With r²SCAN+D3, we obtain for GdRh2Si2 [I4/mmm] a formation enthalpy of -1.2 eV atom⁻¹.

With r²SCAN+rVV10, we obtain for KLuW2O8 [C2/c] a compressional wave velocity v_p of 4.77 km/s, a transverse sound velocity of 2.47 km/s and a θ_D of 347 K. Experiment gives it a Debye temperature of 303 K (calorimetric, T^3 term of the low-temperature heat capacity).

With hybrid DFT (HSE06), we obtain for FeAl2O4 [Fd-3m] a formation enthalpy of -2.7 eV atom⁻¹. As measured, FeAl2O4 (Fd-3m) has a formation enthalpy of -1966.5 kJ/mol.

Calculations on Tl3TaS4 [I-43m] with RPBE yield a formation enthalpy of -0.7 eV atom⁻¹.

Calculations on chalcopyrite silver aluminium diselenide [I-42d] (structure from r2SCAN relaxation) with CAM-B3LYP yield a calculated band gap of 4.9 eV. Experiment gives it a band gap of 2.5 eV.

With PET-OMat (a learned potential that was trained on PBE), at its own relaxed structure and not DFT's, we obtain for YNiAl2 [Cmcm] a cell volume per atom of 18 Å³ per atom.

With DFT-PBEsol, we obtain for half-Heusler MnPtSn [F-43m] a lattice parameter a of 6.119 Å. In experiments on MnPtSn (F-43m), a = 6.263 Å (diffraction).

Calculations on bismuth zinc oxyborate [Pba2] with PBE+D3 yield a G (polycrystalline average) of 46.2 GPa, an E_iso of 120 GPa, an aggregate Poisson's ratio of 0.302, an elastic tensor component C11 of 167 GPa, an elastic tensor component C12 of 67.0 GPa and an elastic tensor component C13 of 68.6 GPa.

Calculations on Sb5O7I [P21/c] with HSEsol yield a formation enthalpy of -1.2 eV atom⁻¹.

Calculations on rhombohedral KIO3 [R3m] with revPBE+D3 yield an ε_s of 9. In the lab, KIO3 (P1) shows a static permittivity of 10 (293 K, at 100 kHz).

With MS2, we obtain for helvine (Be3Mn4Si3O12S) (remark: in its own antiferromagnetic order) a magnetization M of 0.0 Bohr magnetons per atom.

With BLYP, we obtain for hcp Ho [P63/mmc] a compression modulus of 41 GPa. In experiments on it, the bulk modulus is 40.2 GPa (hexagonal).

With PBE0, we obtain for β-sodium ferrite a calculated band gap of 5.4 eV.

With rVV10, Reuss's bound, as under hydrostatic pressure, we obtain for alpha-stannous selenide [Pnma] a compression modulus of 28 GPa. Experiment gives it a bulk modulus of 31.1 GPa (alpha-SnSe, GeS type, orthorhombic Pnma, synchrotron powder XRD in DAC).

With r²SCAN+D3, we obtain for Nb4AlC3 [P63/mmc] a compression modulus of 233 GPa.

With rVV10, we obtain for klockmannite cupric selenide a formation enthalpy of -0.1 eV atom⁻¹. Measurements on it find a formation enthalpy of -39.6 kJ/mol (at 298 K, by calorimetry).